Calculated properties

Formula; Space group; Theory; Remark; Mean atomic volume [Å3/atom]; experiment
cubic AuEr; #221; rVV10; -; 23.1; volume = 21.94 Å³/atom (diffraction)
CdI2-type I₂Mg; -; BLYP; it relaxed far from the starting structure; 64.1; volume = 34.18 Å³/atom (150 K, diffraction)
alpha-O₆SrTa₂; -; optB86b-vdW; -; 13.2; volume = 13.12 Å³/atom (diffraction)
DyVO4; I41/amd; vdW-DF-cx; -; 13.2; volume = 13.34 Å³/atom (diffraction)
monoclinic Bi₃FeMo₂O₁₂; -; r²SCAN+D4; -; 13.7; -
HoNiSb; F-43m; rev-vdW-DF2; -; 20.7; volume = 20.46 Å³/atom (diffraction)
alpha-NiS; P63/mmc; HSEsol; -; 13.9; volume = 13.71 Å³/atom (300 K, diffraction)
NaCl-type BaTe; -; optB88-vdW; -; 43.3; volume = 42.62 Å³/atom (diffraction)
alpha-C₂Th; #15; MACE-MPA-0 (a learned potential that was trained on PBE), at its own relaxed structure and not DFT's; -; 15.8; volume = 14.69 Å³/atom (diffraction)
monoclinic CeNaP₂Se₆; #14; vdW-DF3-opt2; -; 25.0; volume = 25.52 Å³/atom (293 K, diffraction)
K2O2; Cmce; PBE0; -; 19.0; volume = 19.10 Å³/atom (diffraction)
tetragonal AlGeNd; #109; RPBE; -; 23.0; -